Calculated properties

When SnZnCu2Se4 (I-42m) at ambient pressure is measured, the volume is 22.93 Å³/atom (diffraction). MACE-MPA-0 (machine-learned potential) predicts that stannite SnZnCu2Se4 (at 2 GPa) has a volume of 23.1 Å³/atom.
rigid-ion Morse (force field) predicts that orthorhombic ordered Sn0.5Si0.5O2 (Cmmm) (+3% biaxial strain in the (001) plane) has a volume of 10.5 Å³/atom.
As measured, MgSiN2 (wurtzite-derived orthorhombic, Pna21) has a highest zone-centre phonon of 1026 cm⁻¹ (powder, Raman). r²SCAN predicts that chalcopyrite MgSiN2 (remark: without LO-TO splitting) has a highest Γ-point phonon frequency of 887 1/cm.
As measured, La3AlN (cubic, Pm-3m) at ambient pressure has a = 5.07 Å (nitrogen-deficient). GGA-PBE predicts that antiperovskite La3AlN (Pm-3m) (at 1 GPa) has a cell length a of 5.073 Å, a theoretical density of 5.822 g/cc, a nearest-neighbor distance averaged over all atoms of 2.747 Å and an average distance from the Al site to its 12 nearest neighbors of 3.587 Å.
PBE+D3(BJ) predicts that trigonal ordered In0.25Ga0.75Se0.75S0.25 (P3m1) (at 2 GPa) has a lowest ω_opt(Γ) (< 0 if imaginary) of 30.88 1/cm.
GGA-PBE predicts that rhombohedral ordered Hg0.8Zn0.2Se (R3m) (-1% uniaxial strain along [0001]) has a strain energy of 0.547 meV/atom and a σ_uniaxial (tensile > 0) of -0.590 GPa.
GGA-PBEsol gives monoclinic ordered Sn0.4Ge0.6 (Cm) (+0.75% biaxial strain in the (001) plane) a volume of 27.6 Å³/atom.
PET-OMAD-S (machine-learned potential) predicts that triclinic ordered In0.2Ga0.6Al0.2N (P1) (P1 order with 80% unlike pairs) has an E_form of -0.64 eV atom⁻¹.
PBE+D3(BJ) gives trigonal ZnGeN2 (P3m1) (remark: doubtful: it includes the strain energy of another functional's geometry) an energy relative to the Pna21 phase of 196.4 meV/atom.
GGA-PBEsol gives orthorhombic Co3La2 (Cmce) (+2% biaxial strain in the (001) plane, other dimensions held) (remark: doubtful) a strain energy of 8.021 meV/atom.
r²SCAN gives CuAu-I-type GaAs0.5Sb0.5 (+2.4% biaxial strain in the (001) plane) (remark: without LO-TO splitting) a highest Γ-point phonon frequency of 235 1/cm.
When MoSSe (P3m1) is measured, the optical gap is 1.68 eV (film, 1 layer, photoluminescence). LDA (VWN) gives hexagonal MoSSe (P-6m2) (-2.4% uniaxial strain along [1-100]) a theoretical band gap of 0.71 eV.
MACE-MPA-0 (machine-learned potential) predicts that orthorhombic AgCo (Pmmn) has a volume of 14.7 Å³/atom.
MACE-MPA-0 (machine-learned potential) predicts that tetragonal SnCdAs2 (P-4m2) has a volume of 29.6 Å³/atom.
DFT-LDA predicts that hexagonal FeBNP (P-6m2) (remark: not the ground state) has an E_form of 0.14 eV atom⁻¹.
GGA-PBEsol gives orthorhombic TiMgGeO5 (Amm2) (+4.5% biaxial strain in the (100) plane) a cell length a of 9.606 Å, a b lattice parameter of 3.843 Å, a c-axis length of 10.17 Å, a theoretical density of 3.977 g/cc, a nearest-neighbor distance averaged over all atoms of 1.939 Å and a smallest first-neighbour distance of magnesium of 2.011 Å.